DFT results

Crystal & Symmetry & Case & Theory & Remark & Result & experimental value \\
\hline
SnGeSi6 & R3m & - & DFT (LDA) & - & volume 21 Å³/atom & - \\
TiTa5Al2C4 & P3m1 & - & DFT (LDA) & - & lattice constant a 3.073 Å; lattice constant c 18.79 Å; density 11.40 g/cm³; mean distance to the nearest neighbour 2.259 Å; shortest distance from Ti to its first shell of neighbours 2.078 Å; longest distance from Ti to its first shell of neighbours 2.078 Å & - \\
monoclinic TiNbCN & Cm & - & SCAN & - & density of states within about 0.4 eV of the Fermi level 0.327 states/eV per atom & - \\
alpha-GeTe & R3m & +2% biaxial strain in the (0001) plane, other dimensions held & GW (G0W0 from PBE) & - & calculated band gap 0.6 eV & unstrained GeTe (distorted rock salt, R3m): band gap = 0.6 eV \\
trigonal Cd$_{2}$ZnTe$_{3}$ & P3m1 & - & DFT-PBEsol & - & calculated smallest direct gap 0.487 eV & - \\
trigonal Hf$_{3}$W$_{3}$Zr$_{2}$C$_{4}$ & P3m1 & - & SevenNet-l3i5 (machine-learned potential) & - & volume 15 Å³/atom & - \\
monoclinic ordered Al$_{0.75}$In$_{0.25}$N & Cm & +1.5% uniaxial strain along [010] & PET-OMat-S (machine-learned potential) & - & energy relative to the unstrained cell 2.199 meV/atom; uniaxial stress, positive in tension 3.843 GPa & - \\
cubic Ba$_{3}$WS$_{6}$ & Fm$\bar{3}$m & at 4.5 GPa & DFT-r2SCAN & - & volume 27 Å³/atom & - \\
rhombohedral LiBiSe$_{2}$ & R$\bar{3}$m & - & DFT-PBEsol & - & volume 23 Å³/atom & - \\
trigonal TaMoS$_{3}$Se & P3m1 & +1% uniaxial strain along [1-100] & DFT (LDA) & - & volume 18 Å³/atom & - \\
tetragonal GeSe$_{2}$ & I$\bar{4}$2d & +4.5% uniaxial strain along [001] & PET-OMat-S (machine-learned potential) & without LO-TO splitting & top optical phonon 277 cm-1 & - \\
lacunar spinel Mo$_{4}$GaSe$_{8}$ & - & - & DFT-PBEsol & - & volume 20 Å³/atom & volume = 20.20 Å³/atom (65 K, diffraction) \\
orthorhombic MnFe$_{3}$ & Pmm2 & +0.8% biaxial strain in the (010) plane & MEAM (force field) & - & volume 12 Å³/atom & - \\
monoclinic HfWO$_{5}$ & Pm & +1.5% uniaxial strain along [100] & DFT (LDA) & - & calculated band gap 0.6 eV & - \\
rhombohedral Co$_{2}$Cu$_{3}$Al$_{2}$ & R3m & +0.5% biaxial strain in the (0001) plane & PET-OMat-S (machine-learned potential) & - & energy relative to the unstrained cell 0.464 meV/atom; mean in-plane stress, positive in tension 1.189 GPa & - \\
tetragonal TiAg & P4/nmm & - & DFT-PBEsol & - & volume 16 Å³/atom & TiAg (P4/mmm): volume = 17.17 Å³/atom (diffraction) \\
Sr6V3MnO14 & Amm2 & - & PBE+U & - & energy of formation -2.9 eV/atom & - \\
rhombohedral FeLa$_{2}$BiO$_{6}$ & R$\bar{3}$ & -0.8% uniaxial strain along [1-100] & DFT-r2SCAN & - & lattice constant a 5.975 Å; lattice constant c 13.94 Å; density 7.337 g/cm³; mean distance to the nearest neighbour 2.128 Å; shortest distance from O to its first shell of neighbours 2.026 Å; longest distance from O to its first shell of neighbours 2.046 Å & - \\
tetragonal La$_{2}$AgInSb$_{4}$ & P$\bar{4}$m2 & at 6 GPa & TPSS & - & density of states within about 0.2 eV of the Fermi level 0.468 states/eV per atom & - \\
M'-type YTaO$_{4}$ & - & +2.25% shear strain between [010] and [100] & DFT-PBE & - & mean distance to the nearest neighbour 1.990 Å; shortest distance from Ta to its first shell of neighbours 1.884 Å; longest distance from Ta to its first shell of neighbours 2.237 Å & - \\
HfVSe$_{4}$ & - & atomically thin sheet, +0.5% uniaxial strain along a shortest lattice vector & DFT-PBEsol & - & net moment 0.2 μB/atom & - \\
In3GaAlSb5 & Cm & - & LAK & doubtful: it includes the strain energy of another functional's geometry & energy of formation -0.3 eV/atom & - \\
cubic LiF & Fm$\bar{3}$m & - & GW (G0W0 from PBE) & - & calculated band gap 13.5 eV & band gap = 14.2 eV (bulk) \\
Nb6InSi & Pm-3 & - & MACE-MPA-0 (machine-learned potential) & - & energy of formation -0.2 eV/atom & - \\